First-principles data

1. hexagonal WSi2 in P6222, Be substituting for Si, 1 in 18: DFT (r2SCAN) substitution energy -0.5 eV
2. barium monoxide(10-10) surface in P6_3/mmc, No. 194, 11.7 Å film: r2SCAN+D3(BJ)-ATM E_vac − E_CBM 0.8 eV [experiment: BaO (Fm-3m): electron affinity = 0.57 eV (powder, quoted from Tsou and Hensley)]